Benchmark for C5H6ClN3O3 (P21/c)

Volume. Calculations give 9.95 Å³/atom with r2SCAN+rVV10. In the lab it is 10.85 Å³/atom (299 K, diffraction).